TaSiAs (P4/nmm) by GGA-PBEsol → electrical resistivity at 300 K 37.8 micro-ohm cm; vs expt.: TaSiAs (P4/nmm): resistivity = 154 μΩ cm (nanostructure, 255 nm, 300 K, four-terminal resistance)
NbS$_2$F$_2$ (P-1) by r²SCAN → volumetric mass density 3.71 g/cm^3, formation energy with respect to competing phases 12 meV per atom, energy of cohesion 4.87 eV per atom
Dy$_2$O$_2$Te (Pnma), treated as non-magnetic by r²SCAN → formation energy -3.31 eV per atom
HgBe3Te4 (I-42m) by HSE06 → theoretical E$_g$ (direct) 2.32 eV